Simulation summary

- LaTi3Si4 (space group Pm), -2.4% biaxial strain in the (010) plane: revTPSS calculated E_gap 0.00 eV
- PbIrAs2 (space group R3m), at 4 GPa: DFT (PBE) calculated E_gap 0.00 eV
- cubic AlLaO3, +3% uniaxial strain along [110]: GW (G₀W₀@PBE) calculated E_gap 4.42 eV [measured: unstrained AlLaO3 (R-3c): band gap 5.6 eV (single crystal, optical measurement)]
- Mo2Ru3 (space group P-3m1): DFT (PBE) calculated E_gap 0.00 eV
- Hf3InN4 (space group Pm-3m): DFT (LDA) calculated E_gap 0.00 eV
- SnSiO4 (space group Cmmm): DFT (PBEsol) calculated E_gap 2.07 eV
- IrAl2 (space group P4/mmm): revTPSS calculated E_gap 0.00 eV
- GeSe, sheet: hybrid DFT (HSE06) calculated E_gap 1.35 eV
- Ta2O5 (space group Pmmn), +2.25% biaxial strain in the (010) plane: HSE06@PBE calculated E_gap 4.27 eV [measured: unstrained Ta2O5 (Amm2): band gap 4.0 eV (powder, diffuse reflectance)]
- GeSi2O6 (space group C222), at 3 GPa: DFT (PBEsol) calculated E_gap 4.71 eV
- CoNiSi2 (space group Pmm2), +3% shear strain between [001] and [010]: DFT (PBE) calculated E_gap 0.00 eV
- Mg2SnSiO6 (space group R3), -3% uniaxial strain along [0001]: HSE06@PBE calculated E_gap 5.24 eV
- LuScTa2O8 (space group P2): SCAN calculated E_gap 4.54 eV
- In3AlP4 (space group P-4m2): HSE06@PBE calculated E_gap 1.89 eV [measured: In3AlP4 (alloy, P63mc): band gap 2.05 eV (nanostructure, 300 K, cathodoluminescence)]
- SnGeTe2 (space group R-3m): PBEsol+SOC calculated E_gap 0.00 eV
- LaAgOS (space group P4/nmm): HSE06@PBE calculated E_gap 2.39 eV